{"compound": "KRb3Li4Te4", "space_group": "Amm2", "method": "HISS", "remark": "doubtful: it includes the strain energy of another functional's geometry", "total energy with respect to the I4mm-ordered phase [meV atom⁻¹]": -0.001}
{"compound": "Cu2CdSiTe4", "space_group": "Aem2", "method": "PBEsol", "K0 [GPa]": 53}
{"compound": "AlB2-type chromium diboride", "method": "LDA", "stiffness matrix element C13 [GPa]": 220.8, "stiffness matrix element C33 [GPa]": 401.3, "stiffness matrix element C44 [GPa]": 195.5, "maximum local spin moment [Bohr magnetons]": 0.000, "Poisson's ratio from the Hill-averaged bulk and shear moduli": 0.262, "speed of sound (longitudinal, polycrystalline) [km/s]": 9.986, "experimental value": "C13 = 119.7 GPa (single crystal, 300 K, rectangular parallelepiped resonance), C33 = 343.3 GPa (single crystal, 300 K, rectangular parallelepiped resonance), C44 = 143.1 GPa (single crystal, 300 K, rectangular parallelepiped resonance), ordered moment = 0.5 μB (for Cr, in a cycloidal order, by neutron scattering, on a very thin sample), Poisson's ratio = 0.206 (single crystal, 300 K, rectangular parallelepiped resonance)"}
{"compound": "Ga2TeSe", "space_group": "P-6m2", "method": "rev-vdW-DF2", "V/N [A^3/atom]": 27.9}